Q: What does LDA give for ordered Mg0.5Zn0.5O in Pmn2_1?
A: The shear modulus (Hill average) is 41.68 GPa and the Young's modulus (Hill average) is 114.1 GPa.

Task: estimate the PET-OMat-S (machine-learned potential) result for HfMoN2 in P-6m2.
Answer: shear modulus (Hill average) 73.31 GPa, Young's modulus (Hill average) 200.3 GPa, Poisson's ratio (Hill average) 0.366, longitudinal speed of sound in a polycrystal 5.911 km/s, transverse speed of sound in a polycrystal 2.715 km/s and elastic Debye temperature 391.1 K

Task: estimate the MACE-MPA-0 (machine-learned potential) result for ordered HfSn0.5Si0.5O4 in Cmm2.
Answer: shear modulus (Hill average) 106.3 GPa, Young's modulus (Hill average) 271.8 GPa, Poisson's ratio (Hill average) 0.279, longitudinal speed of sound in a polycrystal 6.713 km/s, transverse speed of sound in a polycrystal 3.718 km/s and elastic Debye temperature 548.4 K

Task: estimate the MACE-MPA-0 (machine-learned potential) result for SrAl2TiO6 in P-3m1.
Answer: shear modulus (Hill average) 53.49 GPa, Young's modulus (Hill average) 143.0 GPa, elastic constant C11 168.7 GPa, elastic constant C12 108.1 GPa, elastic constant C13 131.7 GPa and elastic constant C33 305.9 GPa

Q: What does PBE give for Li2CaMgP2O8 in P-3?
A: The shear modulus (Hill average) is 46.44 GPa, the Young's modulus (Hill average) is 119.3 GPa, the elastic constant C11 is 159.4 GPa, the elastic constant C12 is 72.49 GPa and the elastic constant C13 is 53.85 GPa.

Q: What does SevenNet-l3i5 (machine-learned potential) give for Hf2TiNbO8 in P2/m?
A: The shear modulus (Hill average) is 81.47 GPa, the Young's modulus (Hill average) is 216.7 GPa, the Poisson's ratio (Hill average) is 0.330, the longitudinal speed of sound in a polycrystal is 6.709 km/s, the transverse speed of sound in a polycrystal is 3.378 km/s and the elastic Debye temperature is 490.9 K.

Task: estimate the SevenNet-l3i5 (machine-learned potential) result for NaH2P3O9 in P-1.
Answer: shear modulus (Hill average) 23.55 GPa, Young's modulus (Hill average) 55.03 GPa, Poisson's ratio (Hill average) 0.168, longitudinal speed of sound in a polycrystal 4.786 km/s, transverse speed of sound in a polycrystal 3.023 km/s and elastic Debye temperature 442.0 K

Q: What does MACE-MPA-0 (machine-learned potential) give for Ta5WN3 in Cm?
A: The shear modulus (Hill average) is 109.9 GPa, the Young's modulus (Hill average) is 293.7 GPa, the Poisson's ratio (Hill average) is 0.336, the longitudinal speed of sound in a polycrystal is 5.338 km/s, the transverse speed of sound in a polycrystal is 2.656 km/s and the elastic Debye temperature is 373.7 K.

Q: What does PBE give for AlGaMgSe4 in R3m?
A: The shear modulus (Hill average) is 15.92 GPa, the Young's modulus (Hill average) is 41.38 GPa, the elastic constant C11 is 74.91 GPa, the elastic constant C12 is 34.07 GPa, the elastic constant C13 is 14.89 GPa and the elastic constant C33 is 47.27 GPa.

Task: estimate the PBE+D3(BJ) result for cubic NaMgF3.
Answer: shear modulus (Hill average) 45.44 GPa, Young's modulus (Hill average) 113.6 GPa, elastic constant C11 156.9 GPa, elastic constant C12 34.88 GPa and elastic constant C44 37.25 GPa
In the lab, NaMgF3 (orthorhombic perovskite) shows a shear modulus of 46.7 GPa (298 K, isotropic average).

Q: What does PBE+D3(BJ) give for NaCl-type KBr?
A: The shear modulus (Hill average) is 8.39 GPa, the Young's modulus (Hill average) is 21.45 GPa, the elastic constant C11 is 40.18 GPa, the elastic constant C12 is 4.08 GPa and the elastic constant C44 is 4.74 GPa.
As measured, it has a shear modulus of 7.85 GPa, a Young's modulus of 26.9 GPa (cubic, single crystal), a C11 of 34.5 GPa (NaCl type, single crystal, 298 K), a C12 of 5.8 GPa (cubic, single crystal, 298 K) and a C44 of 5.1 GPa (NaCl structure, 298 K, adiabatic).

Q: What does PET-OMAD-S+D3(BJ) (machine-learned potential) give for wurtzite AlSb?
A: The shear modulus (Hill average) is 27.51 GPa, the Young's modulus (Hill average) is 70.65 GPa, the elastic constant C11 is 94.76 GPa, the elastic constant C12 is 39.68 GPa, the elastic constant C13 is 29.59 GPa and the elastic constant C33 is 103.9 GPa.
In the lab, AlSb (F-43m) shows a shear modulus of 33 GPa (polycrystal, 298 K) and a Young's modulus of 83 GPa (polycrystal, 298 K).

Q: What does PET-OMat-S (machine-learned potential) give for chalcopyrite AgGaTe2?
A: The shear modulus (Hill average) is 15.78 GPa, the Young's modulus (Hill average) is 41.83 GPa, the elastic constant C11 is 54.67 GPa, the elastic constant C12 is 34.24 GPa, the elastic constant C13 is 33.16 GPa and the elastic constant C33 is 49.48 GPa.

Task: estimate the PET-OMat-S (machine-learned potential) result for In2CN in R-3m (on the lattice of Sc2CN).
Answer: shear modulus (Hill average) 104.7 GPa, Young's modulus (Hill average) 271.4 GPa, elastic constant C11 372.0 GPa, elastic constant C12 163.4 GPa, elastic constant C13 140.2 GPa and elastic constant C33 362.6 GPa

Task: estimate the PET-OMAD-S (machine-learned potential) result for TaMoC2 in P-3m1.
Answer: shear modulus (Hill average) 204.1 GPa, Young's modulus (Hill average) 504.9 GPa, elastic constant C11 532.4 GPa, elastic constant C12 157.7 GPa, elastic constant C13 210.3 GPa and elastic constant C33 691.5 GPa

Q: What does SevenNet-0 (machine-learned potential) give for Fe4Ni in R-3m?
A: The shear modulus (Hill average) is 65.09 GPa, the Young's modulus (Hill average) is 171.5 GPa, the elastic constant C11 is 275.8 GPa, the elastic constant C12 is 108.9 GPa, the elastic constant C13 is 68.85 GPa and the elastic constant C33 is 364.7 GPa.

Task: estimate the SevenNet-0 (machine-learned potential) result for SnGe4Si7 in Cm.
Answer: shear modulus (Hill average) 31.36 GPa, Young's modulus (Hill average) 81.71 GPa, Poisson's ratio (Hill average) 0.303, Vickers hardness (empirical estimate) 4.736 GPa, longitudinal speed of sound in a polycrystal 5.460 km/s and transverse speed of sound in a polycrystal 2.905 km/s

Task: estimate the EAM (force field) result for NiAg3 in P4/mmm.
Answer: shear modulus (Hill average) 36.08 GPa, Young's modulus (Hill average) 97.64 GPa, Poisson's ratio (Hill average) 0.353, longitudinal speed of sound in a polycrystal 3.988 km/s, transverse speed of sound in a polycrystal 1.900 km/s and elastic Debye temperature 253.1 K

Task: estimate the SevenNet-l3i5 (machine-learned potential) result for Au3AgCu4Sn4 in Amm2.
Answer: shear modulus (Hill average) 17.02 GPa, Young's modulus (Hill average) 47.94 GPa, Poisson's ratio (Hill average) 0.408, longitudinal speed of sound in a polycrystal 3.228 km/s, transverse speed of sound in a polycrystal 1.274 km/s and elastic Debye temperature 161.5 K

Task: estimate the PET-OMat-S (machine-learned potential) result for Li2FeSiO4 in Amm2.
Answer: shear modulus (Hill average) 60.74 GPa, Young's modulus (Hill average) 125.8 GPa, highest zone-centre vibration of the computed cell 883.8 cm⁻¹, Poisson's ratio (Hill average) 0.036, longitudinal speed of sound in a polycrystal 6.333 km/s and transverse speed of sound in a polycrystal 4.394 km/s

Task: estimate the PBEsol result for InGa3O6 in Cm.
Answer: shear modulus (Hill average) 51.69 GPa, Young's modulus (Hill average) 125.9 GPa, Poisson's ratio (Hill average) 0.218, longitudinal speed of sound in a polycrystal 4.889 km/s and transverse speed of sound in a polycrystal 2.937 km/s

Task: estimate the MACE-MPA-0 (machine-learned potential) result for D022 TaAl3 in I4/mmm.
Answer: shear modulus (Hill average) 115.2 GPa, Young's modulus (Hill average) 279.0 GPa, elastic constant C11 252.9 GPa, elastic constant C12 154.5 GPa, elastic constant C13 71.30 GPa and elastic constant C33 347.6 GPa

Task: estimate the PBEsol result for Cu2GaScO4 in P-3m1 (cell parameters taken from Cu2GaAlO4).
Answer: shear modulus (Hill average) 39.62 GPa, Young's modulus (Hill average) 112.7 GPa, elastic constant C11 317.4 GPa, elastic constant C12 145.2 GPa and elastic constant C13 183.8 GPa

Task: estimate the SevenNet-l3i5 (machine-learned potential) result for Ga3As2Sb in P3m1 (cell parameters taken from In3As2Sb).
Answer: shear modulus (Hill average) 21.49 GPa, Young's modulus (Hill average) 46.65 GPa, elastic constant C11 48.32 GPa, elastic constant C12 4.99 GPa, elastic constant C13 2.42 GPa and elastic constant C33 52.44 GPa